Computed values

crystal & symmetry & case & method & remark & result & experimental value \\
\hline
AlGa3PN3 & No. 6 & +0.8% uniaxial strain along [100] & SevenNet-0 (machine-learned potential) & - & energy relative to the unstrained cell 0.386 meV/atom; uniaxial stress, positive in tension 1.165 GPa & - \\
SiSn & No. 51 & - & MS0 & - & volume 26.8 Å³/atom & - \\
Ca2PI & No. 164 & - & r2SCAN & - & density 3.214 g/cm³; mean distance to the nearest neighbour 3.011 Å; lattice constant a 4.234 Å; lattice constant c 7.921 Å; mean distance from the Ca site to its 3 nearest neighbours 2.850 Å & - \\
TiHfS2Se2 & No. 1 & - & rVV10 & - & highest zone-centre vibration of the computed cell 318.0 cm⁻¹ & - \\
CdPb4STe4 & No. 166 & - & HSE06 & - & volume 31.5 Å³/atom & - \\
LiNaSO4 & No. 82 & - & HSE06 & - & density 2.188 g/cm³; mean distance to the nearest neighbour 1.669 Å; lattice constant a 5.078 Å; lattice constant c 7.415 Å; mean distance from the S site to its 4 nearest neighbours 1.475 Å & LiNaSO4 (hexagonal, P31c): density 2.54 g/cm³ \\
In6PSb4As & No. 5 & - & PET-MAD-S 1.6 (machine-learned potential) & - & shear modulus (Hill average) 22.22 GPa; Young's modulus (Hill average) 57.71 GPa; highest zone-centre vibration of the computed cell 288.5 cm⁻¹; energy of mixing from In6PAs5 and In6PSb5 in the C222 structure 5.814 meV/atom; Poisson's ratio (Hill average) 0.299; Vickers hardness (empirical estimate) 3.355 GPa & - \\
TaW2B6 & R-3m & -1.5% uniaxial strain along [11-20] & HSE06 & without LO-TO splitting & highest zone-center phonon 941 cm-1 & - \\
Zr2Pd2LiAg & Amm2 & - & WC & - & volume 17.3 Å³/atom & - \\
InTlTe2 & No. 119 & - & r2SCAN & - & formation energy -0.43 eV/atom & - \\
tetragonal SiS2 & - & +0.5% uniaxial strain along [100] & PBEsol & - & energy relative to the unstrained cell 0.052 meV/atom; uniaxial stress, positive in tension 0.160 GPa & - \\
RhMo & No. 123 & - & r2SCAN & - & longitudinal speed of sound in a polycrystal 6.608 km/s; transverse speed of sound in a polycrystal 3.682 km/s; elastic Debye temperature 500.1 K & - \\
Ga4CuIr & No. 97 & - & PET-OMat-S (machine-learned potential) & - & elastic constant C44 20.54 GPa; Poisson's ratio (Hill average) 0.393; longitudinal speed of sound in a polycrystal 3.951 km/s; transverse speed of sound in a polycrystal 1.662 km/s; elastic Debye temperature 222.3 K & - \\
Ga3NiMg2 & No. 25 & on the lattice of Mg2PdGa3 & PBEsol+DMFT & - & computed band gap 0.00 eV & - \\
TiAg2BeO4 & No. 121 & - & r²SCAN+D3(BJ) & - & electron effective mass 0.51 m_e & - \\
ZrTe2 & No. 12 & - & r2SCAN & - & bulk modulus 34 GPa & - \\
MoSSe & No. 8 & +2.25% biaxial strain in the (100) plane, other dimensions held & GFN1-xTB (tight binding) & doubtful: it relaxed to a cell whose proportions differ from the given one's by over 8% & energy relative to the unstrained cell 10.08 meV/atom; mean in-plane stress, positive in tension 3.650 GPa & - \\
BiSrBS4 & No. 12 & - & MACE-MPA-0 (machine-learned potential) & - & formation energy -0.91 eV/atom & - \\
Hg4Se3S & No. 38 & -4.5% uniaxial strain along [010] & MACE-MPA-0 (machine-learned potential) & - & volume 31.1 Å³/atom & - \\
RuWVTa & No. 99 & -1.5% uniaxial strain along [110] & HSE06 & - & computed band gap 0.00 eV & - \\
ZnN & No. 216 & - & PET-OMat-S (machine-learned potential) & - & volume 12.0 Å³/atom & - \\
cubic SnCa2 & No. 225 & - & HSE06 & - & computed smallest direct gap 1.219 eV & SnCa2 (Pnma): band gap 0.9 eV (298 K, from conductivity slope or optical absorption edge, not stated which) \\
MgZrN2 & R-3m & - & r2SCAN & without LO-TO splitting & highest zone-center phonon 642 cm-1 & - \\
Ga4La & No. 139 & - & MS-B86bl & - & volume 20.7 Å³/atom & - \\
CuSrSeF & No. 129 & +2% uniaxial strain along [110], other dimensions held & HISS & without LO-TO splitting & highest zone-center phonon 301 cm-1 & - \\
K2ZnGeCl6 & R3 & +1.5% biaxial strain in the (10-10) plane & r2SCAN & without LO-TO splitting & highest zone-center phonon 349 cm-1 & - \\
Y6C3Se2S & C2/m & at 4.5 GPa & PBEsol & - & volume 18.4 Å³/atom & - \\
NbZrSiC & No. 186 & - & MACE-MPA-0 (machine-learned potential) & without LO-TO splitting & highest zone-center phonon 464 cm-1 & - \\
AlInSe2Te & No. 8 & +1.6% biaxial strain in the (001) plane, other dimensions held & HSE06+D3(BJ) & - & energy relative to the unstrained cell 5.186 meV/atom; mean in-plane stress, positive in tension 2.076 GPa & - \\
WMoSi2C4 & P3m1 & - & HSE06 & - & volume 11.4 Å³/atom & - \\
hexagonal Mg3BN3 & - & +0.75% biaxial strain in the (0001) plane & rVV10 & without LO-TO splitting & highest zone-center phonon 1783 cm-1 & - \\
ZrGeO4 & No. 65 & - & rigid-ion Morse (force field) & without LO-TO splitting & highest zone-center phonon 956 cm-1 & ZrGeO4 (I41/a): highest zone-centre phonon 802 cm⁻¹ (powder, Raman spectroscopy) \\